We ran DFT-HSE06 on Sc4RuIr3 in I4/mmm, No. 139 and found that its electronic density of states near the Fermi level (within about 0.2 eV) is 0.262 states/eV per atom.

When Hf3Pd3Cu2AuIn3 in Imm2, No. 44 is calculated with DFT (LDA), the electronic density of states near the Fermi level (within about 0.4 eV) is 0.416 states/eV per atom.

We ran DFT-PBEsol on cubic SnP and found that its shear modulus (VRH average) is 42.17 GPa, its VRH-averaged elastic modulus E is 108.3 GPa, its C11 is 184.6 GPa, its C12 is 33.52 GPa, its C44 is 27.95 GPa and its Hill-averaged Poisson ratio is 0.285.

When Ba4P2ClBr in P2/m, No. 10 is calculated with DD-r2SCANH, the calculated Eg (direct) is 2.479 eV.

We ran DFT-HSE06 on Al2PAs in P3m1, No. 156 (under biaxial strain of +2.4% in the (0001) plane) and found that its calculated bandgap is 2.33 eV.

We ran PET-MAD-S 1.6 (machine-learned potential) on In4P3Sb in Amm2, No. 38 (+1.5% (100) biaxial strain, out-of-plane dimension fixed) and found that its E_strain is 5.190 meV/atom and its average in-plane normal stress (+ tensile, − compressive) is 1.924 GPa.

When TiAuIn in P63/mmc is calculated with PET-OMat-S (machine-learned potential), the bulk modulus K is 103 GPa.

When Sn2Ge3SiN8 in R3m, No. 160 (ε_[0001] = +1.5%, uniaxial) is calculated with PET-OMat-S (machine-learned potential), the volume is 11.2 A^3/atom.

When Li2MgZnBi2 in P-4m2, No. 115 is calculated with PET-OMat-S (machine-learned potential), the bulk modulus K is 31 GPa.

When NaKZnS2 in P3m1 is calculated with DFT-r2SCAN, the enthalpy of formation is -0.81 eV/atom.

When Sr2NiCu in R3m, No. 160 is calculated with DFT-PBEsol, the C33 is 33.83 GPa, the C44 is 5.46 GPa, the direction-averaged Drude plasma frequency is 3.851 eV, the basal-plane Drude plasma energy ħω_p is 3.891 eV, the ρ0λ averaged over transport directions is 15.72 10⁻¹⁶ Ω m² and the ρ0λ within the basal plane is 14.57 10⁻¹⁶ Ω m².

When quartz (SiO2) in P3221, No. 154 is calculated with TPSS, the calculated Eg (direct) is 6.328 eV. In the lab, SiO2 (P42/mnm) shows an optical gap of 8.75 eV (single crystal, 290 K, optical absorption threshold).

We ran DFT-PBEsol on Si5C in I-4m2 and found that its volume is 16.3 A^3/atom.

We ran SCAN+rVV10 on Sc2Se3 in Immm, No. 71 (ε_[010] = +0.5%, uniaxial) and found that its calculated Eg (direct) is 1.577 eV. As measured, unstrained Sc2Se3 (Fddd) has a band gap of 2.13 eV.

When TaGeSb in P4/nmm, No. 129 is calculated with vdW-DF-cx, the electronic density of states near the Fermi level (within about 0.2 eV) is 0.305 states/eV per atom.

We ran DFT-r2SCAN on Mg3Pd3Zn2 in Immm and found that its lattice parameter a is 3.539 Å, its b lattice parameter is 4.109 Å, its lattice parameter c is 16.89 Å, its calculated density is 7.070 g/cc, its ⟨dNN⟩ is 2.675 Å and its mean nearest-neighbour (NN) distance of magnesium for a coordination number of 12 is 2.816 Å.